First-principles data

In the lab, bulk SnS2 (P-3m1) shows a smallest direct gap of 2.88 eV (optical measurement). PBE+D3(BJ) gives a 2D form of 4H-SnS2 (3 layers thick) a calculated smallest direct gap of 1.582 eV.